First-principles data

According to Stillinger-Weber (force field), the cadmium telluride CdTe (+3.6% [001] uniaxial strain, lateral dimensions fixed) (remark: without LO-TO splitting) has a top optical phonon of 165 cm⁻¹. Experimentally, unstrained CdTe (F-43m) has a highest zone-centre phonon of 141 cm⁻¹ (Raman scattering).